Simulation summary

According to SCAN, LaYAl2O6 (R32) has a calculated VBM–CBM gap of 5.17 eV. At the LDA level, ordered Ga0.25In0.25Al0.5N (P2/m) shows a calculated VBM–CBM gap of 1.31 eV. At the r2SCAN level, ordered Al0.5In1.5O3 (R3) shows a calculated VBM–CBM gap of 2.41 eV. According to revPBE, Zr5C2N3 (R-3m) has a calculated VBM–CBM gap of 0.00 eV. According to HSE03, ordered InSb0.75P0.25 (P-43m) has a calculated VBM–CBM gap of 0.00 eV. At the RPBE level, ZnSeO4 (Cmcm) shows a calculated VBM–CBM gap of 1.42 eV. According to PBE0@PBE, MgCdZnO3 (Imm2) (+1.5% uniaxial deformation along [100]) has a calculated VBM–CBM gap of 2.96 eV. According to HSE06@PBE, β-TaNO (P2_1/c) (+2% uniaxial deformation along [100]) has a calculated VBM–CBM gap of 3.34 eV. Experimentally, unstrained TaNO (P21/c) has a band gap of 2.4 eV (powder, metal-loaded photocatalyst). At the HSE06@PBE level, ordered In0.8Ga0.2P (Imm2) (+3% uniaxial deformation along [001]) shows a calculated VBM–CBM gap of 1.34 eV. Experiment gives unstrained In0.8Ga0.2P (alloy, F-43m) a band gap of 1.54 eV (single crystal, 300 K, direct, absorption). At the MS2 level, In5AlAs6 (P-4m2) (at p = 6 GPa) shows a calculated VBM–CBM gap of 0.72 eV. According to HSE06@PBE, Ge2SeTe (Cm) has a calculated VBM–CBM gap of 0.65 eV. According to HSE06, La2YAlO6 (R-3) has a calculated VBM–CBM gap of 6.15 eV. According to PBE, wurtzite AlSb (P63mc) (+0.8% biaxial strain in the (0001) plane) has a calculated VBM–CBM gap of 0.85 eV. Measurements on unstrained AlSb (phase not stated) find a band gap of 1.6 eV (indirect, conduction minimum near X). At the PBE level, TaWTi2Si4 (Pmm2) (+1% isotropic strain within the (100) plane) shows a calculated VBM–CBM gap of 0.00 eV. At the LDA level, NbW2ReS8 (Pmm2) (+1.6% axial strain along [001] at fixed cross-section) shows a calculated VBM–CBM gap of 0.60 eV. According to HSE06@PBE, wolframite-type MgWO4 (P2/c) (-3% biaxial strain in the (010) plane) has a calculated VBM–CBM gap of 5.05 eV. When unstrained MgWO4 (wolframite, monoclinic, P2/c) is measured, the band gap is 4.06 eV. At the HSE06@PBE level, a sheet of MoSeTe (+1.5% uniaxial strain in its plane, at right angles to a shortest lattice vector) shows a calculated VBM–CBM gap of 1.66 eV. According to HSE06@PBE, ordered Ge1.5Si1.5N4 (R3) (+1.5% axial strain along [0001] at fixed cross-section) has a calculated VBM–CBM gap of 4.37 eV. According to PBEsol, ordered PtS1.25Se0.75 (Cm) has a calculated VBM–CBM gap of 0.82 eV. According to WC, ordered In0.5Al0.5N (Cm) has a calculated VBM–CBM gap of 1.18 eV. Experiment gives In0.5Al0.5N (alloy, wurtzite, P63mc) an optical gap of 2.56 eV (film, sputtered on sapphire, degenerate n-type 10^20-10^21 cm-3, Burstein-Moss shifted). At the HSE06 level, GaAlNP (R3m) (at p = 5 GPa) shows a calculated VBM–CBM gap of 0.00 eV. According to PBEsol+U, Nd2FeScO6 (P4/mmm) (in the unit cell of La2FeScO6) has a calculated VBM–CBM gap of 0.00 eV. According to HSE06@PBE, Na2Mg2CS (P4mm) (-0.75% isotropic strain within the (001) plane) has a calculated VBM–CBM gap of 1.47 eV. According to RPBE, Cu3Pb (P-6m2) (in the unit cell of Cu3Ge) has a calculated VBM–CBM gap of 0.00 eV.